First-principles data

| crystal | space group | case | expt. | theory | remark | result |
|---|---|---|---|---|---|---|
| MnPt3O6 | Cmmm | - | - | r²SCAN | not the ground state | maximum site-projected spin moment 4.397 μB |
| TiTaAlC | P-6m2 | - | - | LDA+SOC | doubtful: it includes the strain energy of another functional's geometry | heat of formation -0.70 eV atom⁻¹ |
| calcite CaCO3 | - | - | - | r²SCAN | - | theoretical bandgap 5.73 eV |
| FeB | Pnma | using the VB cell parameters | unstrained FeB (Pnma): ordered moment 1.1 μB (for Fe, 4 K, magnetisation) | OFR2 | - | density of states within about 0.2 eV of the Fermi energy 0.666 states/eV per atom; DOS spin polarization near E_F -43.39 %; maximum site-projected spin moment 2.065 μB |
| Ga2Sb2TeS3Se2 | P1 | on the lattice of Ga2Al2TeS3Se2 | - | r²SCAN | - | lowest zone-centre optic mode frequency (negative when imaginary) 40.06 cm^-1 |
| MgNa2SiSe4 | I-42m | - | - | r²SCAN | - | hole effective mass (harmonic mean over directions) 1.128 mₑ |
| InGeSb2 | R-3m | - | - | HISS | without LO-TO splitting | top zone-centre optical mode 132 cm^-1 |
| Ca2CdWO6 | R3 | - | - | PBEsol | - | lowest zone-centre optic mode frequency (negative when imaginary) 118.2 cm^-1; average ε_∞ 4.726; polarization-averaged long-wavelength refractive index 2.174; Δn (n_e − n_o) -0.035 |